Ga5Al3Sb8 (R3m) by DFT-r2SCAN => mean atomic volume 29 Å³ per atom
CdHg4Se3Te2 (Imm2), +0.8% biaxial strain in the (001) plane by DFT-PBEsol => mean atomic volume 31 Å³ per atom
KN3 (R-3m) by vdW-DF-cx => mean atomic volume 20 Å³ per atom; vs expt.: KN3 (I4/mcm): volume = 16.62 Å³/atom (diffraction)
Tl2Ga2S2TeSe (Pm) by PBEsol0 => mean atomic volume 25 Å³ per atom
FeCo₂Ga₄ (I4/mmm) by DFT-PBEsol => mean atomic volume 13 Å³ per atom
In₄AuAs₅ (Imm2) by DFT-PBEsol => mean atomic volume 27 Å³ per atom
NbVN₂ (Imm2) by SevenNet-l3i5 (machine-learned potential) => mean atomic volume 10 Å³ per atom
Co4Ni2Pt3 (C2/m) by PET-OMat-S (machine-learned potential) => mean atomic volume 13 Å³ per atom